KZnPO4 (Pna21): theory against experiment

Volume. Calculations give 14.15 Å³/atom with r2SCAN+rVV10 and 14.5 Å³/atom with r²SCAN. Experiment gives 15.30 Å³/atom (diffraction).